{"formula": "TaWZr2S8", "sg": "P3m1", "xc": "GGA-PBEsol", "calculated band gap [eV]": 0.00}
{"formula": "HfSn4S4Se6", "sg": "P3m1", "xc": "LDA", "calculated band gap [eV]": 0.38}
{"formula": "CBr2Se4", "sg": "Pna2_1", "case": "under an applied pressure of 1 GPa", "xc": "HSE06+D3(BJ)", "calculated band gap [eV]": 2.11}
{"formula": "InB3NP3", "sg": "Pm", "case": "at 3 GPa", "xc": "GGA-PBEsol", "calculated band gap [eV]": 0.00}
{"formula": "rock-salt InAs", "sg": "Fm-3m", "xc": "HSE", "calculated band gap [eV]": 0.00, "expt.": "InAs (zincblende, F-43m): band gap 0.35 eV (300 K)"}
{"formula": "SrP2", "sg": "P2_1/m", "xc": "GGA-PBEsol", "calculated band gap [eV]": 0.00, "expt.": "SrP2 (P21/c): band gap 1.3 eV (UV-vis spectroscopy)"}
{"formula": "MnFeZn4", "sg": "Immm", "case": "shear strain of +1.12% between the [100] and [001] directions", "xc": "HISS", "calculated band gap [eV]": 0.00}
{"formula": "SrAg3Al2", "sg": "P6/mmm", "case": "uniaxial strain ε = -1.5% along [0001]", "xc": "r²SCAN+rVV10", "calculated band gap [eV]": 0.00}
{"formula": "Rb2TiWN4", "sg": "I-4", "case": "biaxially strained by +2% in the (001) plane", "xc": "HSE", "calculated band gap [eV]": 2.64}
{"formula": "3R-NbS2", "xc": "HSEsol", "calculated band gap [eV]": 0.00, "expt.": "NbS2 (P63/mmc): band gap 0 eV (a metal, no gap)"}
{"formula": "α-CO", "case": "uniaxial strain ε = -1.2% along [001]", "xc": "DD-RSH-CAM", "remark": "doubtful: the cells may differ in a second way, such as a distortion that only some of them made, so their differences needn't come from the stated change", "calculated band gap [eV]": 12.82}
{"formula": "C4H12Cl2CuN20", "sg": "P4nc", "xc": "HSE06+D3(BJ)", "calculated band gap [eV]": 3.69}
{"formula": "AlP", "sg": "F-43m", "case": "in the unit cell of AlAs", "xc": "GW (G0W0@PBE)", "calculated band gap [eV]": 2.45, "expt.": "unstrained AlP (F-43m): band gap 2.5 eV"}
{"formula": "LiHSe", "sg": "Cc", "xc": "B3PW91", "calculated band gap [eV]": 4.16}
{"formula": "CaWO4", "sg": "P2/c", "xc": "HSE", "calculated band gap [eV]": 4.99}
{"formula": "SnSeTe", "sg": "I2_12_12_1", "xc": "B1WC", "calculated band gap [eV]": 1.94}
{"formula": "ordered Si0.375Ge0.625", "sg": "R3m", "case": "biaxially strained by -1.5% in the (0001) plane", "xc": "GW (G0W0@r²SCAN)", "calculated band gap [eV]": 0.78}
{"formula": "Ga3AlNBi3", "sg": "Pmm2", "xc": "HSE", "calculated band gap [eV]": 0.00}
{"formula": "LaSb", "sg": "F-43m", "xc": "HSE", "calculated band gap [eV]": 1.84, "expt.": "LaSb (NaCl type, Fm-3m): band gap 0 eV (a metal, no gap)"}
{"formula": "Nb2Ti2BiSb", "sg": "I4mm", "xc": "TPSS", "calculated band gap [eV]": 0.00}
{"formula": "Mg2Ga2S5", "sg": "P-3m1", "case": "(0001)-plane biaxial strain: +2%, cell clamped out of plane", "xc": "HSE06+D3", "calculated band gap [eV]": 2.20}
{"formula": "La3Pd4Cu4", "sg": "Immm", "xc": "r²SCAN+D3(BJ)-ATM+SOC", "calculated band gap [eV]": 0.00}
{"formula": "ThPb", "sg": "Pm-3m", "xc": "r²SCAN+SOC", "calculated band gap [eV]": 0.00}
{"formula": "Ni6AlTe2", "sg": "I4mm", "case": "+1.5% uniaxial strain along [001]", "xc": "GGA-PBEsol", "calculated band gap [eV]": 0.00}